DFT results

## In2AlN3 in Cmc2_1, no. 36
DFT (r2SCAN) results
density: 6.08 g/cm³
energy above competing phases: 12 meV/atom
cohesive energy: 4.39 eV/atom

## CoTi2O5 in Cmcm, no. 63
Boltzmann equation in r2SCAN+U results
remark: without scattering by spins
ratio of the best direction's lattice thermal conductivity to the worst's at 300 K by the Boltzmann equation in r2SCAN+U: 1.12
lattice thermal conductivity in its worst direction at 300 K by the Boltzmann equation in r2SCAN+U: 8.32 W/(m K)
mean lattice thermal conductivity in r2SCAN+U at 300 K: 8.70 W/(m K)
observed: thermal conductivity 3.045 W/(m K) (polycrystal, 295 K, transient plane source)